{"compound": "MoVS4", "space_group": "P-6m2, hexagonal", "method": "DFT (r2SCAN)", "magnetic moment [Bohr magnetons per atom]": 0.16}
{"compound": "antiperovskite Fe3RhN", "system": "under biaxial strain of -0.5% in the (001) plane", "method": "DFT-PBEsol", "magnetic moment [Bohr magnetons per atom]": 1.57, "experiment": "unstrained Fe3RhN (Pm-3m): net moment 1.66 μB/atom (from the saturation magnetisation)"}
{"compound": "ScBiFe2O6", "space_group": "R3, rhombohedral", "system": "opposite spins on successive (0001) layers", "method": "DFT-PBE", "magnetic moment [Bohr magnetons per atom]": 0.00}
{"compound": "BaSrRu2O6", "space_group": "P4/mmm", "system": "-1.5% biaxial strain in the (001) plane", "method": "WC", "remark": "doubtful", "magnetic moment [Bohr magnetons per atom]": 0.35}
{"compound": "Li2MnFeO4", "space_group": "P2", "system": "-0.5% biaxial strain in the (001) plane", "method": "DFT-PBEsol", "magnetic moment [Bohr magnetons per atom]": 0.00}
{"compound": "ZrFeH2", "space_group": "Cmmm, orthorhombic", "method": "DFT-PBE", "magnetic moment [Bohr magnetons per atom]": 0.13}
{"compound": "TiVI6", "space_group": "P-31m, trigonal", "system": "under uniaxial strain of +1% in the [0001] direction", "method": "LDA (VWN)", "magnetic moment [Bohr magnetons per atom]": 0.32}
{"compound": "fcc Ni", "method": "DFT-PBE", "magnetic moment [Bohr magnetons per atom]": 0.62, "experiment": "saturation moment per atom 0.606 μB (at absolute zero)"}
{"compound": "LuV4Fe2Si6", "space_group": "Immm", "method": "DFT-PBE", "magnetic moment [Bohr magnetons per atom]": 0.00}
{"compound": "Hf3VCN3", "space_group": "Amm2, orthorhombic", "system": "opposite spins on successive (100) layers", "method": "optB88-vdW", "magnetic moment [Bohr magnetons per atom]": 0.00}
{"compound": "TiV2NbO8", "space_group": "Pmmm, orthorhombic", "method": "SCAN", "magnetic moment [Bohr magnetons per atom]": 0.24}
{"compound": "Ge2MnTe4", "system": "isolated sheet", "method": "rev-vdW-DF2", "magnetic moment [Bohr magnetons per atom]": 0.41}